{"compound": "orthorhombic AlInSc4N6", "space_group": "#25", "system": "indium-site tin, 1 out of 4", "method": "PET-OMAD-S+D3(BJ) (machine-learned potential)", "substitution energy E_sub [eV]": -0.3}
{"compound": "triclinic Ni5Rh6", "space_group": "#2", "method": "DFT-PBEsol", "formation energy per atom [eV atom⁻¹]": 0.0}
{"compound": "LaY2Ni4Zn2", "space_group": "C2/m", "system": "(010) surface, 8.2 Å film", "method": "DFT-r2SCAN", "mean nearest-neighbour distance [angstrom]": 2.497, "z_max − z_min of the slab's atomic positions [angstrom]": 6.599, "minimum interatomic distance [angstrom]": 2.381}
{"compound": "SrCa2Al", "space_group": "P4mm", "method": "DFT-PBEsol", "formation energy per atom [eV atom⁻¹]": -0.1}
{"compound": "(010)-oriented orthorhombic Cu2Mg2Ca surface", "space_group": "#36", "system": "9.0 Å thick", "method": "DFT-r2SCAN", "mean nearest-neighbour distance [angstrom]": 2.654, "z_max − z_min of the slab's atomic positions [angstrom]": 6.596, "minimum interatomic distance [angstrom]": 2.570}
{"compound": "(111)-oriented cubic PtLi2H6 surface", "space_group": "#225", "system": "7.6 Å thick", "method": "DFT-r2SCAN", "surface energy per unit area [J m-2]": 0.2}
{"compound": "ZnGa8Al2", "space_group": "Cmmm", "system": "Sn substituting for Al, 1 in 6", "method": "DFT-r2SCAN", "substitution energy E_sub [eV]": 0.4}
{"compound": "rhombohedral Pt3RhCa2", "space_group": "#166", "system": "platinum-site gold, 1 out of 12", "method": "SOGGA", "substitution energy E_sub [eV]": 0.6}
{"compound": "InAl5", "space_group": "P4/mmm", "system": "(110) surface, 4.2 Å film", "method": "DFT-r2SCAN", "work function φ [eV]": 4.4}
{"compound": "L10 VIr", "space_group": "P4/mmm", "system": "Ni substituting for Ir, 1 in 16", "method": "DFT-r2SCAN", "substitution energy E_sub [eV]": 0.6}
{"compound": "monoclinic FeTi3", "space_group": "#12", "method": "DFT-r2SCAN", "length of lattice vector a [angstrom]": 5.350, "lattice parameter b [angstrom]": 8.912, "length of lattice vector c [angstrom]": 3.015, "theoretical density [g cm⁻³]": 5.577, "mean nearest-neighbour distance [angstrom]": 2.522, "Fe–neighbour distance averaged over the 8 closest atoms [angstrom]": 2.573}
{"compound": "tetragonal Al4NiLa2Ge2", "space_group": "#139", "method": "r²SCAN+rVV10", "density of states N(E) averaged over approximately E_F ± 0.4 eV [states/eV per atom]": 0.430}
{"compound": "orthorhombic HfBi2Cu2O4S2", "space_group": "#69", "method": "DFT-HSE06", "theoretical energy gap [eV]": 1.4}
{"compound": "monoclinic Sb6S4Te5", "space_group": "#8", "method": "r²SCAN+D3(BJ)", "average volume per atom [Å^3/atom]": 29}
{"compound": "infinite-layer CuCaO2", "system": "copper-site sodium, 1 out of 8", "method": "DFT-HSE06", "substitution energy E_sub [eV]": -1.0}
{"compound": "rhombohedral CuK4RbSb2", "space_group": "#166", "method": "SevenNet-l3i5 (machine-learned potential)", "average volume per atom [Å^3/atom]": 38}
{"compound": "monoclinic Sc5RbTe4Se4", "space_group": "#8", "method": "DFT (LDA)", "harmonic average of the effective mass of holes over crystal directions [m0]": 0.260}
{"compound": "GaN", "system": "(110)-oriented slab, thickness ≈ 8 Å, In substituted for the outermost Ga", "method": "DFT-HSE06", "theoretical energy gap [eV]": 0.0}
{"compound": "PtTe2", "space_group": "P63mc", "system": "sheet, 2 layers", "method": "rVV10", "work function φ [eV]": 4.5, "experimental value": "PtTe2 (1T, P-3m1): work function = 4.65 eV (single crystal, (001) face, ultraviolet photoelectron spectroscopy)"}
{"compound": "SrMgAl4", "space_group": "P6/mmm", "method": "HLE17", "theoretical energy gap [eV]": 0.0}
{"compound": "(10-10)-oriented rhombohedral Mg2BaLi2Si2 surface", "space_group": "#166", "system": "3.9 Å thick", "method": "DFT-HSE06", "density of states N(E) averaged over approximately E_F ± 0.2 eV [states/eV per atom]": 0.208}
{"compound": "monoclinic WMoSrS6", "space_group": "#5", "method": "mBEEF", "remark": "doubtful: it includes the strain energy of another functional's geometry", "mixing enthalpy with respect to C2/m SrW2S6 and C2/m SrMo2S6 [meV atom⁻¹]": -2.921}
{"compound": "Ba2ZnWO6", "space_group": "Fm-3m", "system": "Ta substituting for W, 1 in 4", "method": "DFT-r2SCAN", "remark": "doubtful", "substitution energy E_sub [eV]": -0.3}
{"compound": "(100)-oriented tetragonal SnLa4Se3 surface", "space_group": "#139", "system": "15.4 Å thick", "method": "optPBE-vdW", "work function φ [eV]": 3.0}